{"formula": "Ti2PSb", "sg": "P63/mmc", "case": "+2% uniaxial strain along [11-20]", "xc": "LDA+SOC", "density of states N(E) averaged over approximately EF ± 0.2 eV [states/eV per atom]": 0.349, "E(ε) − E(0) [meV per atom]": 3.310, "σ (uniaxial, tension positive) [GPa]": 3.011}
{"formula": "Ga2In2STe3", "sg": "Cm, No. 8", "xc": "DFT-HSE06", "remark": "doubtful: it includes the strain energy of another functional's geometry", "energy relative to the Fmm2 ordering [meV per atom]": 1.303}
{"formula": "Co2Fe2MnPt", "sg": "Cmmm, No. 65", "xc": "DFT-PBEsol", "mass per unit volume [g/cm^3]": 10.92, "mean distance to the closest neighbouring atom [Å]": 2.438, "a-axis length [Å]": 4.048, "lattice constant b [Å]": 12.07, "cell length c [Å]": 2.984, "mean distance between the cobalt site and the 12 closest atoms [Å]": 2.608}
{"formula": "C3H3N7O3", "sg": "P-1, No. 2", "case": "biaxially strained by +0.8% in the (100) plane", "xc": "PET-MAD-S 1.6+D3(BJ) (machine-learned potential)", "volume [Å³ per atom]": 10.9, "measured": "unstrained C3H3N7O3 (P-1): volume = 10.86 Å³/atom (150 K, diffraction)"}